Sr5Nb2V2O15 (P3m1) was studied in r²SCAN, where its volume equals 12.6 Å³/atom. Within EAM (force field), Al2 Co3 Cu2 (R3m) is found to have a volume of 12.7 Å³/atom. Within HSE, ordered MgSe0.75S0.25 (R3m) is found to have a volume of 31.8 Å³/atom. LaPd4Hg (F-43m) was studied in MACE-MPA-0 (machine-learned potential), where its volume equals 19.2 Å³/atom. Within PET-OMat-S+D3(BJ) (machine-learned potential), Y4Zn2SnSiN8 (Cm) is found to have a volume of 15.7 Å³/atom. Ba4SrCaO6 (C2/m) was studied in GGA-PBEsol, where its volume equals 18.8 Å³/atom. Measurements on Ba2 O32 Ta15 (R-3) find a volume of 12.61 Å³/atom (diffraction). Within MACE-MPA-0 (machine-learned potential), Ba2 O32 Ta15 (R-3) is found to have a volume of 13.1 Å³/atom. Within GGA-PBEsol, Pt1 Ti4 Zr1 (Cmmm) is found to have a volume of 16.9 Å³/atom. Within MACE-MPA-0 (machine-learned potential), Cu4 Pd1 Zn5 (P4/mmm) is found to have a volume of 13.3 Å³/atom. Within r²SCAN, F6 Pd1 Tl2 (Fm-3m) is found to have a volume of 17.3 Å³/atom. ScAl2Si2 (P-3m1) was studied in GGA-PBEsol, where its volume equals 18.1 Å³/atom. BaPbZr2O6 (Imm2) was studied in DFT-LDA, where its volume equals 14.0 Å³/atom. Experiment gives O2 Sn1 (P42/mnm) a volume of 11.91 Å³/atom (diffraction). O2 Sn1 (C2/m) was studied in MACE-MPA-0 (machine-learned potential), where its volume equals 13.3 Å³/atom. GaBSi4P2 (I-4) was studied in mBEEF, where its volume equals 17.3 Å³/atom. Within r²SCAN, Co2 Ni2 Pd1 (I4/mmm) is found to have a volume of 11.6 Å³/atom. In the lab, YNbO4 (C2/c) shows a volume of 12.36 Å³/atom (diffraction). fergusonite YNbO4 (C2/c) was studied in r²SCAN, where its volume equals 12.3 Å³/atom.